Calculations on TiHfC (#166) ((2+2) SL) with GGA-PBEsol yield a volume of 14.6 Å³/atom.
Calculations on VSr2O3 (#164) with HSE (remark: not the ground state) yield a volume of 14.2 Å³/atom.
Calculations on FeCu3Se2S2 (#111) ((2+2) SL) with LDA yield a volume of 18.2 Å³/atom.
With EAM (force field), we obtain for Cu2PtAg (#13) ((4+4) SL) a volume of 13.8 Å³/atom.
With r²SCAN, we obtain for RuSc2 (#123) (remark: doubtful) a volume of 19.6 Å³/atom.
Calculations on ZnCo2Mn2Hf (#115) ((2+2) SL) with r²SCAN (remark: doubtful) yield a volume of 13.9 Å³/atom.
With optB86b-vdW, we obtain for IrGe (Pnma) a volume of 16.0 Å³/atom. When it is measured, the volume is 15.37 Å³/atom (diffraction).
With MACE-MPA-0 (machine-learned potential), we obtain for L21 GaCo2Fe a volume of 11.8 Å³/atom. Measurements on GaCo2Fe (Fm-3m) find a volume of 11.80 Å³/atom (diffraction).
Calculations on rock-salt lead monoselenide with HSE yield a volume of 29.4 Å³/atom. In experiments on PbSe (Fm-3m), the volume is 28.71 Å³/atom (diffraction).
With GFN1-xTB (tight binding), we obtain for NbWS4 (#187) a volume of 16.8 Å³/atom.
With rev-vdW-DF2, we obtain for GeS2 (germanium disulphide) (#137) a volume of 22.2 Å³/atom. Experimentally, GeS2 (I-42d) has a volume of 22.88 Å³/atom (diffraction).
Calculations on PbGe3C (#44) with GGA-PBEsol yield a volume of 19.3 Å³/atom.
Calculations on Pb2CdCa4 (#166) with MACE-MPA-0 (machine-learned potential) yield a volume of 32.5 Å³/atom.
With PET-OMat-S (machine-learned potential), we obtain for PtCo3 (#59) a volume of 12.1 Å³/atom.
With r²SCAN, we obtain for TiRu2Nb (#123) a volume of 15.1 Å³/atom.
Calculations on CoSi (Pnma) with SOGGA yield a volume of 11.1 Å³/atom.
Calculations on Ca2Mn2SbAsH2 (P21/m) (2 + 2 superlattice) with GGA-PBEsol (remark: not the ground state) yield a volume of 15.6 Å³/atom.
With PET-MAD-S 1.6 (machine-learned potential), we obtain for Al2Si2SbP (#6) ((1+1) SL) a volume of 23.2 Å³/atom.
With LDA, we obtain for HgHf2N (#194) a volume of 15.5 Å³/atom.
Calculations on La2TeSO2 (#12) ((4+4) SL) with SevenNet-l3i5 (machine-learned potential) yield a volume of 21.6 Å³/atom.
With rVV10, we obtain for ordered Hf0.5Ti0.5S2 (#164) ((1+1) SL) a volume of 21.2 Å³/atom.
Calculations on SnTiS4 (#74) ((1+1) SL) with PET-OMat-S (machine-learned potential) yield a volume of 22.3 Å³/atom.
Calculations on GaP (gallium monophosphide) (#136) with HSE yield a volume of 21.5 Å³/atom. Experiment gives GaP (F-43m) a volume of 20.24 Å³/atom (diffraction).
Calculations on ZnCdSb2P2 (Pm) (2 + 2 superlattice) with LDA yield a volume of 21.1 Å³/atom.
With SCAN+rVV10, we obtain for ordered KBr0.5Cl0.5 (#129) ((2+2) SL) a volume of 32.5 Å³/atom.
Calculations on BiAlRbH (#160) with r²SCAN yield a volume of 29.1 Å³/atom.
With GGA-PBEsol, we obtain for BiCuPtBa2Sb (#187) ((1+1) SL) a volume of 29.3 Å³/atom.
With r²SCAN, we obtain for In4Sr3BaAs2P2 (#107) ((1+1) SL) a volume of 31.0 Å³/atom.
Calculations on MoPt2-type Pt2V with r²SCAN yield a volume of 14.4 Å³/atom. In experiments on Pt2V (Immm), the volume is 14.39 Å³/atom (diffraction).
With MACE-MPA-0 (machine-learned potential), we obtain for InLu3C (#221) a volume of 22.0 Å³/atom.
Calculations on AlInSe3 (#160) with SevenNet-l3i5+D3(BJ) (machine-learned potential) yield a volume of 25.3 Å³/atom.
With mBEEF, we obtain for MoFePt2 (P4/mmm) a volume of 14.1 Å³/atom.